Calculations on In4GaSb4As (I-4m2) with DFT-PBEsol yield a formation energy per atom of -0.08 eV/atom.

Calculations on Ru2Al3Ga (C2) with AM05 yield a formation energy per atom of -0.62 eV/atom.

Calculations on Hf3Sn (Pm-3n) with DFT-PBEsol yield a formation energy per atom of -0.27 eV/atom.

With DFT (LDA), we obtain for Lu3Ru2Zn4 (C2/m) (remark: doubtful: it includes the strain energy of another functional's geometry) a formation energy per atom of -0.31 eV/atom.

Calculations on Sr5Bi2OSe (P4/mmm) with DFT-PBEsol yield a formation energy per atom of -1.61 eV/atom.

Calculations on Nb2Pt (P4/nmm) with hybrid DFT (HSE06) (remark: doubtful: it includes the strain energy of another functional's geometry) yield a formation energy per atom of -0.48 eV/atom.

Calculations on Fe3Ni (Pm-3n) with TM (remark: doubtful: it includes the strain energy of another functional's geometry) yield a formation energy per atom of 0.05 eV/atom.

Calculations on SnPtO4 (P2/m) with DFT-PBEsol yield a formation energy per atom of -1.16 eV/atom.

With RPA@r2SCAN, we obtain for TiGe (Cmmm) a formation energy per atom of -0.44 eV/atom.

Calculations on C4H9NO4S (Pc) with rVV10 yield a formation energy per atom of -0.65 eV/atom.

Calculations on Hf2Al2C3 (C2/m) with SG4 (remark: doubtful: it includes the strain energy of another functional's geometry) yield a formation energy per atom of -0.40 eV/atom.

Calculations on CaTiN2O8 (P-3) with MACE-MPA-0 (machine-learned potential) yield a formation energy per atom of -1.31 eV/atom.

With DFT (LDA), we obtain for Sr2SBr2 (R-3m) (remark: doubtful: it includes the strain energy of another functional's geometry) a formation energy per atom of -2.35 eV/atom.

With RPA@r2SCAN, we obtain for HfRhPtZn (I-4m2) a formation energy per atom of -0.92 eV/atom.

Calculations on Y3Sc3C2 (C2) with hybrid DFT (HSE06) (remark: doubtful: it includes the strain energy of another functional's geometry) yield a formation energy per atom of -0.30 eV/atom.

Calculations on B3AlNAs3 (P3m1) with DFT (r2SCAN) yield a formation energy per atom of 0.26 eV/atom.

With DFT-PBEsol, we obtain for SnGeSi2O8 (P3) a formation energy per atom of -2.17 eV/atom.

Calculations on Na2ThAs2 (P-3m1) with DFT-PBEsol yield a formation energy per atom of -0.81 eV/atom.

Calculations on Ba2RuN2 (I4/mmm) with PET-OMat-S (machine-learned potential) yield a formation energy per atom of -0.43 eV/atom.

With PET-OMat-S (machine-learned potential), we obtain for IrIn4 (Im-3m) a formation energy per atom of -0.03 eV/atom.

With DFT (r2SCAN), we obtain for AlMoN2 (P-3m1) (remark: doubtful) a formation energy per atom of -0.88 eV/atom.

With DFT-PBEsol, we obtain for Ni3PtPd3Al (C2/c) a formation energy per atom of -0.26 eV/atom.

Calculations on Mn2FeCoC4 (I-4) with DFT (r2SCAN) (remark: doubtful: it includes the strain energy of another functional's geometry) yield a formation energy per atom of 0.52 eV/atom.

Calculations on Hf3Sn2Se7Te3 (P3m1) with SCAN+rVV10 yield a formation energy per atom of -0.85 eV/atom.

Calculations on CdZr2Mo (P4/mmm) with RPA@r2SCAN yield a formation energy per atom of -0.10 eV/atom.

With DFT (LDA), we obtain for BaSrAgBi (F-43m) a formation energy per atom of -0.66 eV/atom.

With hybrid DFT (HSE06), we obtain for NiPdSi2 (P4mm) a formation energy per atom of -0.50 eV/atom.

Calculations on Ir3Sn7 (Im-3m) with WC (remark: doubtful: it includes the strain energy of another functional's geometry) yield a formation energy per atom of -0.31 eV/atom.

Calculations on Sr3Ta2HfO9 (P-3m1) with DFT-PBEsol yield a formation energy per atom of -3.09 eV/atom.

With optB86b-vdW, we obtain for FeNiAl2 (P4/mmm) a formation energy per atom of -0.55 eV/atom. When AlFe0.5Ni0.5 (alloy, Pm-3m) is measured, the formation enthalpy is -89 kJ/mol (high-temperature direct synthesis calorimetry).

Calculations on TlLiHgTe2 (I-4m2) with hybrid DFT (HSE06) yield a formation energy per atom of -0.54 eV/atom.

Calculations on PbZn3S3Te (R3m) with hybrid DFT (HSE06) (remark: doubtful: it includes the strain energy of another functional's geometry) yield a formation energy per atom of -0.66 eV/atom.